First-principles data

pentahydrite (MgSO4·5H2O) by r2SCAN+rVV10 => ρ 2.00 g/cc, formation energy with respect to competing phases 0 meV per atom, E_coh 3.97 eV/atom [measured: density = 1.904 g/cm³ (pentahydrite, X-ray)]
GeVO4 in I4_1md by r2SCAN+rVV10 => maximum local magnetic moment 0.80 μB, Js 0.00 T, energy of the lowest non-ferromagnetic order relative to the ferromagnetic state -4 meV per magnetic atom
CaPtGa in Pnma by r2SCAN => ρ 8.52 g/cc, formation energy with respect to competing phases -25 meV per atom, E_coh 4.52 eV/atom, electronic DOS g(EF) 0.55 per eV per atom
MoN in R3m by r2SCAN => atomic volume 10 A^3/atom [measured: MoN (P63mc): volume = 10.01 Å³/atom (diffraction)]